Relaxed structures from a DFT study of SiGe (F-43m) with O on 3.12% of the Si sites (7.3×10²⁰ cm⁻³); ordered alloy, periodic array of neutral dopants, at the undoped r2SCAN lattice

They can include metastable forms, forms that only their symmetry keeps from distorting, and reference structures, such as a clean host or a free molecule. Many lattices were held, and may come from another functional.

A doped cell (32 Ge, 1 O and 31 Si atoms), relaxed in r2SCAN on the undoped crystal's lattice:
64
Lattice="11.0936 0 0 0 11.0936 0 0 0 11.0936" pbc="T T T"
Ge 0 0 0
Ge 5.549 0.019 0.019
Ge 2.792 2.775 0.019
Ge 8.322 2.772 0
Ge 5.545 5.549 0
Ge 11.075 5.545 0.019
Ge 2.773 8.321 0
Ge 8.318 8.301 0.019
Si 1.391 1.388 1.388
Si 6.941 1.428 1.428
Si 4.201 4.167 1.428
Si 9.666 4.153 1.428
Si 1.382 6.933 1.388
Si 6.926 6.893 1.428
Si 4.161 9.711 1.388
Si 9.706 9.703 1.388
Ge 2.792 0.019 2.775
Ge 8.322 0 2.772
Ge 0 2.772 2.772
Ge 2.773 5.549 2.772
Ge 5.545 8.321 2.772
Ge 11.075 8.301 2.775
Ge 5.652 2.878 2.878
Ge 8.215 5.442 2.878
Si 4.201 1.428 4.167
Si 9.666 1.428 4.153
Si 1.387 4.16 4.16
O 6.933 4.16 4.16
Si 4.201 6.893 4.153
Si 9.666 6.893 4.167
Si 1.387 9.707 4.16
Si 6.933 9.707 4.16
Ge 8.215 2.878 5.442
Ge 5.652 5.442 5.442
Ge 5.545 0 5.549
Ge 11.075 0.019 5.545
Ge 2.773 2.772 5.549
Ge 0 5.549 5.549
Ge 2.792 8.301 5.545
Ge 8.322 8.321 5.549
Si 1.382 1.388 6.933
Si 6.926 1.428 6.893
Si 4.201 4.153 6.893
Si 9.666 4.167 6.893
Si 1.391 6.933 6.933
Si 6.941 6.893 6.893
Si 4.161 9.703 6.933
Si 9.706 9.711 6.933
Ge 2.773 0 8.321
Ge 8.318 0.019 8.301
Ge 5.545 2.772 8.321
Ge 11.075 2.775 8.301
Ge 2.792 5.545 8.301
Ge 8.322 5.549 8.321
Ge 0 8.321 8.321
Ge 5.549 8.301 8.301
Si 4.161 1.388 9.711
Si 9.706 1.388 9.703
Si 1.387 4.16 9.707
Si 6.933 4.16 9.707
Si 4.161 6.933 9.703
Si 9.706 6.933 9.711
Si 1.387 9.707 9.707
Si 6.933 9.707 9.707

A doped cell (32 Ge, 1 O and 31 Si atoms), relaxed in r2SCAN on the undoped crystal's lattice:
64
Lattice="11.0936 0 0 0 11.0936 0 0 0 11.0936" pbc="T T T"
Ge 5.57 0.051 0.047
Ge 2.794 2.773 0.003
Ge 8.319 2.788 0.016
Ge 5.559 5.554 0.006
Ge 8.323 8.307 0.013
Si 1.403 1.385 1.381
Si 4.149 4.201 1.397
Si 9.716 4.165 1.397
Si 6.958 6.883 1.438
Si 1.367 6.959 1.361
Si 4.179 9.714 1.384
Si 9.695 9.722 1.386
Si 6.929 1.502 1.498
Ge 2.731 5.571 2.749
Ge 2.793 0.006 2.769
Ge 8.318 0.02 2.783
Ge 0.015 2.767 2.762
Ge 8.34 5.477 2.843
Ge 5.558 8.314 2.766
Ge 11.09 8.336 2.764
Ge 5.493 2.936 2.937
Si 4.149 6.924 4.12
Si 4.146 1.398 4.197
Si 9.715 1.402 4.158
O 6.298 4.149 4.173
Si 1.382 4.162 4.158
Si 9.715 6.924 4.155
Si 1.401 9.709 4.158
Si 6.934 9.709 4.158
Ge 5.492 5.385 5.386
Ge 8.338 2.846 5.474
Ge 2.793 8.317 5.547
Ge 8.318 8.304 5.532
Ge 5.557 0.008 5.55
Ge 2.73 2.753 5.567
Ge 0.015 5.559 5.553
Ge 11.089 11.083 5.552
Si 6.929 6.823 6.819
Si 6.955 1.441 6.879
Si 4.146 4.124 6.923
Si 9.714 4.163 6.918
Si 1.402 6.939 6.935
Si 4.179 9.703 6.933
Si 9.694 9.696 6.928
Si 1.366 1.366 6.954
Ge 8.323 0.018 8.302
Ge 5.557 2.77 8.312
Ge 11.089 2.768 8.33
Ge 8.318 5.537 8.3
Ge 2.793 5.552 8.314
Ge 0.003 8.322 8.317
Ge 5.57 8.273 8.27
Ge 2.788 11.088 8.326
Si 4.179 1.388 9.71
Si 9.694 1.392 9.718
Si 1.401 4.163 9.705
Si 6.934 4.162 9.705
Si 4.179 6.936 9.7
Si 9.695 6.934 9.691
Si 1.388 9.709 9.705
Si 6.933 9.709 9.705
Ge 0.003 0.004 11.092
Ge 11.09 5.557 11.078
Ge 2.789 8.331 11.083

A doped cell (32 Ge, 1 O and 31 Si atoms), relaxed in r2SCAN on the undoped crystal's lattice:
64
Lattice="11.0936 0 0 0 11.0936 0 0 0 11.0936" pbc="T T T"
Ge 5.556 0.029 0.041
Ge 2.803 2.783 0.041
Ge 8.334 2.795 0.019
Ge 5.569 5.56 0.019
Si 1.384 1.398 1.398
Si 9.694 4.214 1.399
Si 1.395 6.942 1.378
Si 6.988 6.921 1.399
Si 4.172 9.704 1.398
Si 9.715 9.716 1.378
Si 6.955 1.454 1.461
Si 4.227 4.181 1.461
Ge 2.784 0.01 2.769
Ge 11.074 2.795 2.76
Ge 2.765 5.547 2.773
Ge 8.266 5.493 2.828
Ge 0.01 8.33 2.763
Ge 5.569 8.301 2.76
Ge 8.32 11.085 2.773
Ge 5.613 2.84 2.978
Si 9.632 1.454 4.139
Si 4.227 6.859 4.139
Si 9.694 6.921 4.106
Si 4.153 1.38 4.203
Si 1.375 4.157 4.163
Si 1.395 9.715 4.159
Si 6.931 9.695 4.163
O 6.532 3.758 4.562
Ge 11.053 0.029 5.538
Ge 8.116 2.84 5.48
Ge 5.613 5.342 5.48
Ge 11.074 5.56 5.525
Ge 2.803 8.279 5.538
Ge 8.334 8.301 5.525
Ge 2.744 2.759 5.561
Ge 5.533 11.064 5.561
Si 1.358 1.378 6.942
Si 6.89 1.38 6.94
Si 4.153 4.117 6.94
Si 9.632 4.181 6.866
Si 1.384 6.923 6.922
Si 6.955 6.859 6.866
Si 4.151 9.678 6.942
Si 9.696 9.704 6.922
Ge 8.325 0.01 8.31
Ge 5.533 2.759 8.35
Ge 11.053 2.783 8.291
Ge 8.32 5.547 8.329
Ge 2.784 5.551 8.31
Ge 0.006 8.326 8.307
Ge 5.556 8.279 8.291
Ge 2.77 11.09 8.324
Si 4.151 1.378 9.736
Si 9.696 1.398 9.71
Si 1.395 4.161 9.699
Si 6.931 4.157 9.719
Si 4.172 6.923 9.71
Si 9.715 6.942 9.698
Si 1.386 9.706 9.707
Si 6.935 9.715 9.699
Ge 0.006 0.014 11.088
Ge 0.01 5.557 11.083
Ge 2.787 8.326 11.088
Ge 8.331 8.33 11.083
